Computed values

formula & space group & case & theory & remark & result & lab value \\
\hline
hexagonal-diamond Ge & P63/mmc & (11-20) surface, 10.0 Å film, hydrogen-capped & SCAN & - & electron affinity χ 3.33 eV & - \\
Na$_{2}$LiN$_{3}$O$_{6}$ & Cm, monoclinic & neutral Na vacancy defect (Vac$_{\mathrm{Na}}$), 24-atom cell, from the pure elements & LDA & doubtful: it includes the strain energy of another functional's geometry & defect formation energy 3.92 eV & - \\
α-chromium & - & - & r2SCAN & - & density of electronic states g(E) within roughly 0.4 eV on either side of the Fermi level 0.658 states/eV per atom & - \\
Rb$_{3}$KHg$_{2}$O$_{4}$ & Amm2, orthorhombic & - & PBE & doubtful: it includes the strain energy of another functional's geometry & ΔH$_{mix}$ relative to K$_{2}$HgO$_{2}$ (I4/mmm) and Rb$_{2}$HgO$_{2}$ (I4/mmm) 6.128 meV atom⁻¹ & - \\
GeBi$_{2}$Sb$_{2}$Te$_{7}$ & P3m1, trigonal & neutral Sb vacancy defect (Vac$_{\mathrm{Sb}}$) (site 2 of 2), 36-atom cell, from the pure elements & PET-OMAD-S (machine-learned potential) & doubtful: it includes the strain energy of another functional's geometry & defect formation energy 1.54 eV & - \\
Ruddlesden-Popper SrNdCoO$_{4}$ & I4mm, tetragonal & - & PET-OMat-S (machine-learned potential) & - & cell volume per atom 12.7 Å³ per atom & - \\
copper indium diselenide (11-20) surface & P3m1, trigonal & 8.1 Å film & PBE+D3(BJ) & doubtful: it includes the strain energy of another functional's geometry & surface energy γ 0.47 J/m2 & - \\
aluminum arsenide & - & - & PET-MAD-S 1.6 (machine-learned potential) & - & cell volume per atom 22.9 Å³ per atom & volume 22.67 Å³/atom (diffraction) \\
hcp copper & - & neutral interstitial H atom (H$_{\mathrm{i}}$), 36-atom cell & PBEsol & - & maximum change in position of a host atom 0.039 Å & - \\
WTiSi$_{2}$ (100) surface & Imm2, orthorhombic & 6.2 Å film & PBEsol & - & work function φ 3.92 eV & - \\
orthorhombic germanium monosulfide & Pnma, orthorhombic & freestanding sheet, 2 layers & LDA & - & electron affinity χ 3.78 eV & GeS (Pnma): electron affinity 4.11 eV (photoemission ionisation energy minus band gap) \\
CoCuSn$_{2}$ & P-3m1, trigonal & - & PBEsol & without LO-TO splitting & top zone-centre optical mode 250 cm-1 & - \\
TiNiCuZn (110) surface & P4mm, tetragonal & 6.5 Å film & PBE & - & density of electronic states g(E) within roughly 0.2 eV on either side of the Fermi level 0.771 states/eV per atom & - \\
Pb$_{2}$ZrSnO$_{6}$ & P4mm, tetragonal & - & PBEsol & doubtful & lattice parameter c 8.293 Å & - \\
ScInN$_{2}$ & R-3m, rhombohedral & - & PBEsol & - & cell length a 3.248 Å; lattice parameter c 15.55 Å; crystal density 6.583 g/cm3; average nearest-neighbor distance ⟨d$_{NN}$⟩ 2.261 Å; In–neighbour distance averaged over the 6 closest atoms 2.319 Å & - \\
Li$_{5}$Sn$_{2}$ & R-3m, rhombohedral & neutral Sn vacancy defect (Vac$_{\mathrm{Sn}}$), 28-atom cell & PBE & - & density of electronic states g(E) within roughly 0.4 eV on either side of the Fermi level 0.247 states/eV per atom & - \\
MgCdZn$_{2}$O$_{4}$ & Pm, monoclinic & - & MACE-MPA-0+D3(BJ) (machine-learned potential) & - & ΔH$_{mix}$ relative to CdZnO$_{2}$ (P3m1) and MgZnO$_{2}$ (P3m1) 0.371 meV atom⁻¹ & - \\
Cd$_{5}$ZnS$_{5}$Se & P2, monoclinic & Sb atom occupying a S lattice site (Sb$_{\mathrm{S}}$) (site 2 of 3), 1 in 10 & PBE+D3 & doubtful: it includes the strain energy of another functional's geometry & substitution energy 2.34 eV & - \\
K4ZnAs2 & R-3m & (11-20) surface, 11.4 Å film & PBEsol & - & IP 2.84 eV & - \\
CsRbBrI & I4/mmm & - & PBE+D4 & - & directionally averaged hole effective mass (harmonic mean) 1.215 mₑ; shear modulus (VRH average) 7.09 GPa; Young's modulus E in the Hill approximation 18.13 GPa; highest zone-center phonon frequency of the computed cell 82.84 cm-1; ΔH$_{mix}$ relative to Cs$_{2}$BrI (P4/mmm) and Rb$_{2}$BrI (P4/mmm) 8.066 meV atom⁻¹; Poisson's ratio (Hill) 0.278 & - \\
NaLiTaNbS$_{6}$ & R3, rhombohedral & - & PET-OMat-S (machine-learned potential) & - & bulk modulus K 36 GPa & - \\
HfZr3C4 & Pm-3m & Ti substituting for Zr, 1 in 12 & r2SCAN+SOC & doubtful: it includes the strain energy of another functional's geometry & substitution energy 0.52 eV & - \\
Pt$_{3}$Cu (110) surface & Pmmm, orthorhombic & 9.0 Å film & MEAM (force field) & - & surface energy γ 1.65 J/m2 & - \\
molybdenum mononitride & P6$_{3}$/mmc, hexagonal & - & PBE & - & density of electronic states g(E) within roughly 0.4 eV on either side of the Fermi level 0.419 states/eV per atom & - \\
stannite copper cadmium tin sulfide & I-42m, tetragonal & P atom occupying a S lattice site (P$_{\mathrm{S}}$), 1 in 16 & PBEsol & - & calculated energy gap between occupied and unoccupied states 0.000 eV & - \\
NaLiTaNbO$_{6}$ & R3, rhombohedral & - & MACE-MPA-0 (machine-learned potential) & - & bulk modulus K 98 GPa & - \\
Ag$_{4}$SeTe & Pc, monoclinic & - & PBEsol & - & cell length a 7.699 Å; unit-cell edge length b 4.343 Å; lattice parameter c 8.840 Å & - \\
RuNiGe$_{2}$ (100) surface & P2$_{1}$, monoclinic & 9.5 Å film & PBEsol & - & work function φ 4.50 eV & - \\
ScIn$_{2}$AlGa$_{2}$N$_{6}$ & Cm, monoclinic & - & PW91 & - & calculated VBM–CBM gap 1.27 eV & - \\
HfZrSe4 & - & neutral Hf vacancy in a sheet, 24-atom cell & HSE03 & doubtful & calculated maximum gap around the Fermi energy 1.095 eV; total spin magnetic moment of the cell 0.000 μB & - \\
BiSbTe3 & P21/m & sheet, 1 layer & SevenNet-l3i5+D3(BJ) (machine-learned potential) & - & cleavage energy E$_{cl}$ 0.45 J/m2 & - \\
Li$_{2}$VAlO$_{4}$ & - & (100)-oriented slab, about 10 Å thick (on the ordered crystal's own axes), with Co for the outermost V & HSE03 & - & IP 4.25 eV & - \\